crystal, symmetry, system, functional, remark, result, lab value
B20 AuBe, -, -, DFT (PBEsol), -, compression modulus 166 GPa, -
Ta5NbN3, Cm, -, MACE-MPA-0 (machine-learned potential), -, lowest Γ-point phonon frequency excluding acoustic modes (imaginary reported as negative) 97.86 cm⁻¹, -
ordered Ge0.25Si0.75, P3m1, -1% isotropic strain within the (10-10) plane, Tersoff (force field), without LO-TO splitting, highest optical phonon frequency at Γ 529 cm⁻¹, "Ge0.25Si0.75 (diamond-type random alloy, Fd-3m): highest zone-centre phonon = 502 cm⁻¹ (film, 300 K, Raman scattering)"
Al3PAs2, I-4m2, -, PET-OMAD-S (machine-learned potential), -, compression modulus 72 GPa, -
Cr3RuAs4, P2/m, -, PET-OMat-S (machine-learned potential), -, average volume per atom 16 Å^3/atom, -
MgO, Pm-3n, -, rigid-ion Morse (force field), -, energy relative to the P63/mmc phase 166.1 meV per atom, -
Cd3SeTe2, P3m1, at a pressure of 6 GPa, DFT-LDA, -, lowest Γ-point phonon frequency excluding acoustic modes (imaginary reported as negative) 13.66 cm⁻¹, -
TlGeVO5, C2/c, -, r2SCAN meta-GGA, -, maximum local spin moment 1.040 μ_B, -
titania, Fd-3m, -0.75% isotropic strain within the (110) plane, DFT (PBEsol), -, density 1.835 g/cc; ⟨d_NN⟩ 1.803 Å; shortest O–neighbor distance in the first coordination shell 1.801 Å; maximum first-shell bond length around oxygen 1.806 Å; lattice strain perpendicular to the (110) planes 1.022 %, unstrained TiO2 (phase not stated): density = 4.26 g/cm³ (theoretical density)
SbSe2, C2/c, -, DFT (PBEsol), -, calculated VBM–CBM gap 0.2 eV, -
33R-carborundum, -, -, HSE06 hybrid DFT, -, calculated VBM–CBM gap 2.9 eV, band gap = 3.0 eV (33R)
Ta2Si3C5, R3m, -, DFT (PBEsol), -, electronic density of states near the Fermi level (within about 0.2 eV) 0.458 states/eV per atom, -
α-caustic soda, -, +3% isotropic strain within the (001) plane, DFT (PBEsol), doubtful, hole eff. mass (directional harmonic avg.) 1.321 m₀, -
HfPtSi, F-43m, -, DFT (PBEsol), -, hole eff. mass (directional harmonic avg.) 0.437 m₀; G_VRH 71.40 GPa; E_Hill 188.8 GPa; single-crystal elastic constant C11 248.4 GPa; single-crystal elastic constant C12 141.5 GPa, -
GeSiO4, C2/m, at 1.5 GPa, DFT (PBEsol), -, unit-cell edge length a 8.597 Å; unit-cell parameter b 5.562 Å; length of lattice vector c 8.623 Å; density 5.307 g/cc; ⟨d_NN⟩ 1.805 Å; shortest O–neighbor distance in the first coordination shell 1.761 Å, -
HfNbO4, R-3m, -, MACE-MPA-0 (machine-learned potential), -, G_VRH 94.45 GPa; E_Hill 254.1 GPa; single-crystal elastic constant C11 404.6 GPa; single-crystal elastic constant C12 185.7 GPa; single-crystal elastic constant C13 239.5 GPa; single-crystal elastic constant C33 324.2 GPa, -
ScGaBN3, Cm, -, DFT (PBEsol), -, calculated minimum direct band gap 1.890 eV, -
eta2-AlCu, C2/m, +1.6% uniaxial strain along [100], DFT (PBEsol), -, average volume per atom 14 Å^3/atom, unstrained AlCu (C2/m): volume = 14.03 Å³/atom (diffraction)
YLuO3, P-3m1, -, mBJ, -, hole eff. mass (directional harmonic avg.) 1.171 m₀, -
AuCuSn2, Pmma, -, PET-OMat-S (machine-learned potential), -, formation enthalpy -0.1 eV atom⁻¹, -
TaWCo6, P4/mmm, -1.2% isotropic strain within the (001) plane, DFT (PBE), -, electronic density of states near the Fermi level (within about 0.2 eV) 0.888 states/eV per atom, -
Fe2Co, Fmmm, +0.75% isotropic strain within the (010) plane, DFT (PBEsol), -, net magnetic moment μ 2.2 μ_B/atom, -
ZrAg5Sn2, Pmm2, -, DFT-LDA, -, electronic density of states near the Fermi level (within about 0.2 eV) 0.423 states/eV per atom, -
cubic SrTiO3, Pm-3m, "+1.5% uniaxial strain along [111], other dimensions held", DFT (PBEsol), -, "strain energy 2.467 meV per atom; σ (uniaxial, tension positive) 4.829 GPa", -